DFT results

SrCa3Si8 [C222] by PBE+SOC => theoretical energy gap 0.00 eV
ScAlO3 perovskite [Pnma], +0.75% biaxial strain in the (010) plane by DFT (PBEsol) => longest center-to-vertex distance in the O coordination polyhedron 2.327 Å, strain component in the direction normal to (010) -0.690 %
cubic Ge4Si3Ti [P-43m, No. 215] by revTPSS => volume per atom 22.6 Å^3/atom
hexagonal B2C2Cd3Sn3 [P-6m2, No. 187], (0001) in-plane biaxial strain of +0.8% by DFT (PBE) => a-axis length 3.901 Å, lattice parameter c 14.06 Å, theoretical density 6.623 g/cc, average nearest-neighbor distance 2.344 Å, shortest bond length from C to its first coordination sphere 2.252 Å, longest center-to-vertex distance in the C coordination polyhedron 2.495 Å
CoSbS [P213], -1% uniaxial strain along [001] by DFT (PBE) => theoretical density 7.130 g/cc, average nearest-neighbor distance 2.379 Å, shortest bond length from Sb to its first coordination sphere 2.513 Å, longest center-to-vertex distance in the Sb coordination polyhedron 2.538 Å, average transverse strain 0.161 %; vs experiment: CoSbS (ullmannite type, P213): density = 7.08 g/cm³ (298 K, high-pressure modification, X-ray density)
AlN, sheet, -0.8% uniaxial strain along a shortest lattice vector by DFT (PBE) => theoretical energy gap 2.92 eV
SnSe, sheet, -1% biaxial strain in its plane by DFT (PBEsol) (remark: without LO-TO splitting) => ω_max(Γ) 195 1/cm
indium monoselenide (InSe), two-dimensional (2D) nanosheet by DFT (PBEsol) => valence band maximum below the vacuum level 5.98 eV
orthorhombic Ge2O6Zr [C222, No. 21] by rigid-ion Morse (force field) => volume per atom 20.2 Å^3/atom
HfZr3N4 [P-6m2] by DFT (r2SCAN) => formation energy from the elements -1.95 eV per atom
wurtzite ZnSe [P63mc] by DFT (PBEsol) (remark: without LO-TO splitting) => ω_max(Γ) 214 1/cm; vs experiment: ZnSe (zinc blende, F-43m): highest zone-centre phonon = 205 cm⁻¹ (powder, 300 K, Raman scattering)
cubic BaSnO3 [Pm-3m] by DFT (PBE) => incompressibility 132 GPa; vs experiment: bulk modulus = 146 GPa (cubic, ceramic)
Na2CO3 [C2/m], -1% biaxial strain in the (010) plane by DFT (PBEsol) (remark: doubtful) => hole effective mass mh* harmonically averaged over directions 2.990 m₀
orthorhombic Ge2NbSi2Ti3 [Pmmm, No. 47], ε_[001] = -2%, uniaxial by DFT (LDA) => volume per atom 14.9 Å^3/atom
CuNiS2 [P-6m2] by MACE-MPA-0 (machine-learned potential) => formation energy from the elements -0.20 eV per atom
monoclinic MnS2Zn [Cm, No. 8], (001) in-plane biaxial strain of -0.5% by DFT (PBE) => a-axis length 6.592 Å, lattice parameter b 3.862 Å, lattice parameter c 6.791 Å, theoretical density 3.743 g/cc, average nearest-neighbor distance 2.344 Å, shortest bond length from Mn to its first coordination sphere 2.337 Å